crystal, symmetry, system, measured, functional, cell volume per atom [Å^3/atom]
Au3Cu, "Pm-3m, cubic", -, volume = 17.07 Å³/atom (diffraction), hybrid DFT (HSE06), 16.3
ZnAl2SeTe3, "P1, triclinic", -, -, DFT (r2SCAN), 29.3
ordered Hf0.5Ti0.5Au, "P4mm, tetragonal", at 2.5 GPa, -, r2SCAN+SOC, 17.7
MoSi2-type Ti2Pd, I4/mmm, -1.5% uniaxial strain along [100], unstrained Ti2Pd (I4/mmm): volume = 16.00 Å³/atom (diffraction), hybrid DFT (HSE06), 15.8